First-principles data

1. alpha-CsCl in Pm-3m: r2SCANh computed smallest valence-to-conduction band separation at the same k-point 6.63 eV; vs experiment: band gap 8.3 eV
2. half-Heusler LiZnN: r2SCANh formation energy from the elements -0.40 eV per atom; vs experiment: formation enthalpy -137 kJ/mol (powder, high-temperature oxide melt drop solution calorimetry)
3. Fe2P-type Pt2Ge in P-62m: LDA cell volume per atom 14.9 A^3/atom
4. GdB6 in Pm-3m: revPBE C33 448 GPa, C44 49.8 GPa, C66 49.8 GPa; vs experiment: C44 42 GPa (single crystal, 200 K, ultrasonic)
5. rutile MgF2 in P42/mnm: r2SCANh C33 212 GPa, C44 57.5 GPa, C66 104 GPa; vs experiment: C33 201 GPa (single crystal), C44 56.64 GPa (single crystal, 300 K), C66 95.5 GPa (tetragonal, single crystal, 298 K)
6. Tl2Hg3Se4 in C2/c: HSE computed bandgap energy 2.13 eV; vs experiment: optical gap 1.57 eV (at an unstated temperature)
7. zinc-blende BP in F-43m: r²SCAN formation energy from the elements -0.48 eV per atom; vs experiment: formation enthalpy -115 kJ/mol (give or take 0.024, from β-rhombohedral boron and white phosphorus, at 298 K, by fluorine combustion calorimetry)
8. Pd2TiIn in Fm-3m: GGA-PBEsol a-axis length 6.360 Å; vs experiment: a = 6.365 Å
9. β-K3AlF6 in I4/m: vdW-DF2 computed smallest valence-to-conduction band separation at the same k-point 6.30 eV
10. RuO2 in Pa-3: vdW-DF-cx bulk elastic modulus 307 GPa; vs experiment: bulk modulus 399 GPa (cubic Pa-3)
11. CsCl-type IrAl: r²SCAN cell volume per atom 13.4 A^3/atom
12. CsCl-type CsAu in Pm-3m: BLYP a-axis length 4.558 Å; vs experiment: a = 4.263 Å (CsCl type)
13. KPb2Cl5 in P21/c: r2SCAN0 (remark: it relaxed far from the starting structure; the highest polar mode's) ω_TO(Γ) 220 1/cm
14. Heusler Co2MnSi in Fm-3m: PBE+D3 a-axis length 5.574 Å; vs experiment: a = 5.654 Å (L2_1 Heusler)
15. 3R-ZrCl2 in R3m: revTPSS (remark: it relaxed far from the starting structure) formation energy from the elements -1.76 eV per atom; vs experiment: ZrCl2 (phase not stated): formation enthalpy -120 kcal/mol (single crystal, 298.15 K)
16. α-ZnMoO4: r2SCAN+D3 (remark: D3 may have made this false) ε_∞ 3.58
17. MnPSe3 in R-3: revPBE+D3 (remark: D3 may have made this false) cell volume per atom 21.2 A^3/atom
18. Os2Si3 in Pbcn: HSE a-axis length 11.116 Å, unit cell dimension b 8.931 Å, length of lattice vector c 5.563 Å; vs experiment: a = 11.094, b = 8.927, c = 5.551 Å (diffraction, on the paper's own axes)
19. β-Mg2Si: r2SCAN0 cell volume per atom 21.1 A^3/atom; vs experiment: volume 21.22 Å³/atom (diffraction)
20. tetragonal CsAuBr3 perovskite in I4/mmm: AM05 a-axis length 7.801 Å, length of lattice vector c 11.643 Å; vs experiment: a = 7.759, c = 11.308 Å (tetragonal distorted perovskite, powder X-ray diffraction)
21. NaLuS2 in R-3m: r2SCANh computed bandgap energy 3.30 eV
22. NdAlO3 perovskite in R-3c: BLYP formation energy from the elements -3.35 eV per atom; vs experiment: formation enthalpy -1794.1 kJ/mol (perovskite, 298 K)
23. triclinic CuWO4 in P-1: LAK bulk elastic modulus 114 GPa; vs experiment: bulk modulus 139 GPa
24. LaOs4Sb12 in Im-3: HSE06+D3 (remark: perhaps far from converged in the k-mesh) T_D 306 K; vs experiment: Debye temperature 270 K (single crystal, calorimetric, relaxation calorimetry)